First-principles data

RuO2 (space group Pa-3) by rev-vdW-DF2 -> electronic density of states near the Fermi level (within about 0.4 eV) 0.570 states/eV per atom
intermetallic Hf3Ru4Fe (space group P4/mmm), neutral Hf-on-Ru antisite (9-fold site), 32-atom supercell by PBEsol -> electronic density of states near the Fermi level (within about 0.4 eV) 0.497 states/eV per atom, DOS spin polarization near E_F -12.15 %, total magnetic moment per cell 13.77 μB, max. atomic spin moment m_s 2.851 μB
Ti2CoCu3Al2 (space group Pm), Ga substituting for Al (5-fold site), 1 in 8 by PBEsol -> electronic density of states near the Fermi level (within about 0.4 eV) 0.689 states/eV per atom
W2TiMoTe8 (space group Pmm2), neutral Te vacancy (next to 2 Mo and 1 W), 24-atom cell by HSE06 -> electronic density of states near the Fermi level (within about 0.4 eV) 0.295 states/eV per atom
Hf3Te2 (space group I4/mmm) by MS0 -> electronic density of states near the Fermi level (within about 0.4 eV) 0.590 states/eV per atom
titanium gallium arsenide (Ti10Ga3As3) (space group P-62m), vanadium atom occupying a Ti lattice site (next to 2 As, 3 Ga and 10 Ti), site fraction 1/20 by r2SCAN+rVV10 -> electronic density of states near the Fermi level (within about 0.4 eV) 0.677 states/eV per atom, DOS spin polarization near E_F 4.81 %, max. atomic spin moment m_s 1.508 μB
intermetallic WMoRuNi (space group Pmm2) by LDA -> electronic density of states near the Fermi level (within about 0.4 eV) 0.973 states/eV per atom
SrMgPdSi2 (space group I-4m2), neutral Pd vacancy, 25-atom cell by PBEsol -> electronic density of states near the Fermi level (within about 0.4 eV) 0.331 states/eV per atom
rock-salt NbC (space group Fm-3m), Sb substituting for Nb, 1 in 16 by r²SCAN -> electronic density of states near the Fermi level (within about 0.4 eV) 0.339 states/eV per atom
intermetallic PtIn5 (space group C2/m), Hg atom occupying an In lattice site (site 3 of 4), site fraction 1/20 by r²SCAN -> electronic density of states near the Fermi level (within about 0.4 eV) 0.255 states/eV per atom
Zr5Sb3S (space group P63/mcm), Pb atom occupying a Sb lattice site, site fraction 1/12 by N12 -> electronic density of states near the Fermi level (within about 0.4 eV) 0.548 states/eV per atom
intermetallic Ba2AgZn7 (space group P-4m2), Cd atom occupying a Zn lattice site (site 3 of 5), site fraction 1/28 by HSE06 -> electronic density of states near the Fermi level (within about 0.4 eV) 0.545 states/eV per atom
calcium silver gold phosphide (Ca2Ag7AuP4) (space group Pm) by r²SCAN -> electronic density of states near the Fermi level (within about 0.4 eV) 0.146 states/eV per atom
calcium yttrium nickel arsenide (CaYNi2As2) (space group P63/mmc) by HSE06 -> electronic density of states near the Fermi level (within about 0.4 eV) 0.274 states/eV per atom
L12 FePt3 (space group Pm-3m) by PBEsol (remark: not the ground state) -> electronic density of states near the Fermi level (within about 0.4 eV) 1.102 states/eV per atom, DOS spin polarization near E_F -40.78 %, max. atomic spin moment m_s 3.197 μB; vs lab value: ordered moment 3.3 μB (for Fe, neutron diffraction)
ZnHgBa4Cu2O8 (space group I4/mmm) by r²SCAN -> electronic density of states near the Fermi level (within about 0.4 eV) 0.098 states/eV per atom, mixing enthalpy with respect to P4/mmm HgBa2CuO4 and P4/mmm ZnBa2CuO4 1.304 meV atom⁻¹